Crystal	Space group	Case	Theory	Remark	Result	measured
GaCs3P2	C2/c, monoclinic	-	PBE+D3(BJ)	doubtful: it includes the strain energy of another functional's geometry	E_form -0.4 eV atom⁻¹	-
Sn8AuPd	C222, orthorhombic	-	MACE-MPA-0 (machine-learned potential)	-	bulk elastic modulus 52 GPa	-
β-cobalt aluminide	-	-	r2SCAN	-	second-order elastic constant C44 163.0 GPa; Hill-averaged Poisson ratio 0.225; longitudinal sound velocity vl (polycrystalline) 7.718 km s⁻¹; polycrystalline transverse sound velocity 4.595 km s⁻¹; Debye temperature ΘD from the average sound velocity 676.3 K	Debye temperature = 630 K (calorimetric, adiabatic low-temperature calorimetry)
orthorhombic NbPO5	Pnma	+1% uniaxial strain along [100]	PBEsol	doubtful	hole conductivity effective mass (directional harmonic mean) 1.886 mₑ	-